Within OFR2, Cs2TeSOF4 (space group Cm) is found to have a volume of 22 Å³/atom.
Within MACE-MPA-0+D3(BJ) (machine-learned potential), ordered Ba₀.₅Sr₀.₂₅Ca₀.₂₅CO₃ (space group Pm) is found to have a shear modulus (Hill average) of 24.52 GPa, a Young's modulus (Hill average) of 64.13 GPa, a highest zone-centre vibration of the computed cell of 1494 cm⁻¹, an energy of mixing from BaCaC2O6 and BaSrC2O6 in the P21/m structure of 3.314 meV/atom, a Poisson's ratio (Hill average) of 0.308 and a longitudinal speed of sound in a polycrystal of 4.844 km/s.
BaSrRhGe (space group R3m) was studied in HSE06, where its calculated band gap equals 0.0 eV.
Within LDA, KSc₂BiO₆ (space group R3) (at 8 GPa) is found to have a volume of 12 Å³/atom.
In5AlSb6 (space group R3) was studied in PBEsol, where its bulk modulus equals 44 GPa.
SrPdAl₃ (space group I4mm) (+2.25% shear strain between [001] and [110]) was studied in PET-OMat-S (machine-learned potential) (remark: without LO-TO splitting), where its highest zone-center phonon equals 290 cm-1.
Ti₃Se₂S₄ (space group C2/m) (at 2 GPa) was studied in BEEF-vdW, where its density of states within about 0.2 eV of the Fermi level equals 0.203 states/eV per atom.
Within AM05, ordered Ba₀.₅Sr₀.₅Au (space group P4/mmm) is found to have a calculated band gap of 0.0 eV.
CaMgLaAg (space group F4̄3m) was studied in N12-SX, where its density of states within about 0.2 eV of the Fermi level equals 0.657 states/eV per atom and its mean Fermi velocity equals 4.257 10⁵ m/s.
TaVCrRu (space group P4mm) was studied in HSE06, where its density of states within about 0.2 eV of the Fermi level equals 0.221 states/eV per atom and its mean Fermi velocity equals 4.923 10⁵ m/s.
Ba₂MgO₃ (space group P3̄m1) was studied in PBEsol (remark: without LO-TO splitting), where its highest zone-center phonon equals 473 cm-1.
Within PBEsol, ordered NbRhSb₀.₂₅As₀.₇₅ (space group P4̄3m) is found to have a shear modulus (Hill average) of 24.41 GPa, a Young's modulus (Hill average) of 70.06 GPa, an elastic constant C11 of 203.7 GPa, an elastic constant C12 of 168.0 GPa, an elastic constant C44 of 30.12 GPa and a Poisson's ratio (Hill average) of 0.435.
Ca₄GaSb (space group P4/mmm) was studied in LDA (VWN), where its density of states within about 0.2 eV of the Fermi level equals 0.420 states/eV per atom.
Within revTPSS, Zr2RuZn (space group P4/mmm) (remark: doubtful: it includes the strain energy of another functional's geometry) is found to have a formation energy of -0.5 eV/atom.
Within HSEsol, HfTi2AlB (space group P4/mmm) is found to have a volume of 16 Å³/atom.
ordered In₀.₅Al₂.₅N₂P (space group R3) was studied in PET-OMat-S (machine-learned potential) (remark: without LO-TO splitting), where its highest zone-center phonon equals 790 cm-1.
Within DD-RSH-CAM, ordered K₀.₅Na₀.₅LiS (space group P4mm) is found to have a calculated band gap of 4.7 eV.
Within r²SCAN, post-perovskite CaRuO₃ is found to have an elastic Debye temperature of 599.1 K. Experimentally, CaRuO3 (Cmcm) has a Debye temperature of 607 K (polycrystal, calorimetric, low-temperature heat capacity).
CdHg3O4 (space group Pm-3m) was studied in rMS-RPBEl, where its volume equals 15 Å³/atom.
Within r²SCAN, AlB₂N₃ (space group P6₃mc) (-1.5% biaxial strain in the (0001) plane) is found to have a strain normal to the (0001) plane of 0.351 %.
Cd3Zn3S2Te4 (space group P3m1) (+1.12% shear strain between [1-100] and [0001]) was studied in HSE06, where its calculated smallest direct gap equals 0.911 eV, its energy relative to the unstrained cell equals 0.179 meV/atom and its shear stress equals 0.178 GPa.
Within optB86b-vdW, P2Te5 (space group C2/m) (remark: doubtful: it includes the strain energy of another functional's geometry) is found to have a formation energy of 0.1 eV/atom.
Within HISS, Ca₂CrSbO₆ (space group C2/m) is found to have a hole mass (harmonic mean over directions) of 2.148 m_e and a largest spin moment on one atom of 2.602 μB. As measured, Ca2CrSbO6 (P21/c) has an ordered moment of 2.6 μB (for Cr, low-temperature neutron powder diffraction).
Within PBEsol, Cu₂Pb₃Se₂Te₃ (space group R3m) is found to have a density of states within about 0.2 eV of the Fermi level of 0.459 states/eV per atom.
Within PBEsol, YInN₂ (space group Pmn2₁) is found to have a formation energy of -0.8 eV/atom.
Si7C (space group Cm) was studied in PBEsol, where its formation energy equals 0.2 eV/atom.
Within PBEsol, B3GaAlSb5 (space group R3m) is found to have a formation energy of 0.3 eV/atom.
Ag2Au (space group I4/mmm) (+3% biaxial strain in the (001) plane) was studied in r²SCAN, where its lowest optical phonon at the zone centre (negative if imaginary) equals 87.88 cm⁻¹.
ZrMo₅Ge₂ (space group P4̄m2) was studied in r²SCAN, where its volume equals 16 Å³/atom.
Within PET-MAD-S 1.6 (machine-learned potential), ordered CaHg₀.₅Zn₀.₅Se₂ (space group R3m) is found to have a volume of 31 Å³/atom.
Pd₇In (space group I4/mmm) was studied in MS-B86bl, where its formation energy equals -0.2 eV/atom.
Within OFR2, Mg₅ZnTe₃Se₃ (space group R3) is found to have a formation energy of -1.0 eV/atom.